Simulation summary

1. Ag4Al3 (Immm, #71), (112) slab: r²SCAN surface energy 0.90 J/m²
2. Sc3Al5O12 (Ia-3d, #230): HSE energy of formation -3.34 eV per atom
3. BaNiAl4 (Pmma): r²SCAN shear modulus 43 GPa, Young's modulus 104 GPa
4. CaCdSi2P4 (I-4, #82): HSE calculated least direct gap 1.41 eV
5. ZrGeTe4 (Cmc21, #36): rev-vdW-DF2 volume 29.6 Å³ per atom [measured: volume 29.04 Å³/atom (150 K, diffraction)]
6. BiMn2O6 (P-31m, #162): r2SCAN+rVV10 largest atomic moment 2.37 μB, magnetisation 0.62 T, size of the spin polarisation at Fermi level 26 %, lead of parallel spins over the best other order 4 meV per magnetic atom
7. Nb5B6 (Cmmm, #65): r²SCAN density 7.39 g/cm³, energy above competing phases -1 meV/atom, cohesive energy 7.12 eV/atom, states at Fermi level 0.27 per eV per atom
8. ZnInPS (R3m), (11-20) surface: r²SCAN ionization potential 5.63 eV
9. AgCdInS3 (C222, #21), elements: metals: r2SCAN+rVV10 energy of the cheapest swap of two unlike atoms 0.25 eV
10. calcium metavanadate (C2/m, #12): HSE net moment 0.00 μB per atom
11. Cd3Te2S (P3m1, #156): r2SCAN+rVV10 shear modulus 14 GPa, Young's modulus 38 GPa
12. HoCo4Ni (P-6m2, #187): r²SCAN (remark: 4f moments left out) largest atomic moment 1.85 μB, magnetisation 0.97 T, size of the spin polarisation at Fermi level 58 %, lead of parallel spins over the best other order 71 meV per magnetic atom
13. HfZr4C4 (I4/m, #87): r²SCAN volume 14.5 Å³ per atom
14. minium (trilead tetraoxide): r2SCAN+rVV10 volume 18.3 Å³ per atom [measured: volume 18.20 Å³/atom (293 K, diffraction)]
15. rock salt thorium nitride (Fm-3m, #225): r²SCAN density 11.83 g/cm³, energy above competing phases -95 meV/atom, cohesive energy 7.08 eV/atom, states at Fermi level 0.51 per eV per atom [measured: density 11.9 g/cm³, cohesive energy 1426 kJ/mol (heats of formation)]
16. Nb2Mn3Al (P63/mmc, #194): r²SCAN shear modulus 104 GPa, Young's modulus 239 GPa
17. BaPdGe3 (I4mm, #107): r2SCAN+rVV10 bulk modulus 79 GPa
18. NiSbSe (P213): r²SCAN net moment 0.00 μB per atom
19. Nb2NiSi2 (C2/m, #12): r²SCAN shear modulus 115 GPa, Young's modulus 292 GPa
20. Ga8Al7BiAs8P8 (P1, #1): r2SCANh energy of formation -0.49 eV per atom
21. SrPtCd (Pnma, #62): r2SCAN+rVV10 calculated band gap 0.00 eV
22. RbHgI3 (P21/c, #14): G0W0 with spin-orbit coupling calculated band gap 3.66 eV
23. Li2In2GeSe6 (Cc, #9): HSE calculated band gap 2.16 eV [measured: band gap 2.3 eV]
24. Gd2Os (Fm-3m, #225), (331) slab: r2SCAN+rVV10 surface energy 1.28 J/m²
25. Sc5SbSe5 (C2/m, #12): r²SCAN net moment 0.00 μB per atom
26. LiCu3TiTe4 (P-43m, #215), share: 35: HSE06 with 35% exact exchange band gap by HSE06 with 35% exact exchange 2.05 eV [measured: band gap 1.34 eV (powder, diffuse reflectance)]
27. Ni7Ir3 (C2/m), (310) surface: r²SCAN work function 4.90 eV
28. Pm4HgSe3 (I4/mmm, #139): GGA-PBEsol shear modulus 39 GPa, Young's modulus 99 GPa
29. CaSn(BO3)2 (R-3), (10-17) surface: r²SCAN surface energy 1.04 J/m²
30. Sb4Se3S3 (Pmc21), interstitial N: r2SCAN+rVV10, against HSE06's band edges defect's donor level, below the conduction-band bottom 1.04 eV, defect's acceptor level, above the valence-band top 0.45 eV, defect's deepest level, from the nearer band edge 0.45 eV
31. Nb2Au3 (I4/mmm, #139), (001) slab: the study of adsorption in HSE06 (starting from r2SCAN's structures) adsorption energy of H by HSE06 0.04 eV, adsorption energy of N by HSE06 1.86 eV, adsorption energy of H less that of N by HSE06 -1.82 eV
32. Bi2Sn2Se5 (P-3m1, #164): HSE calculated least direct gap 0.59 eV, calculated band gap with spin-orbit coupling 0.13 eV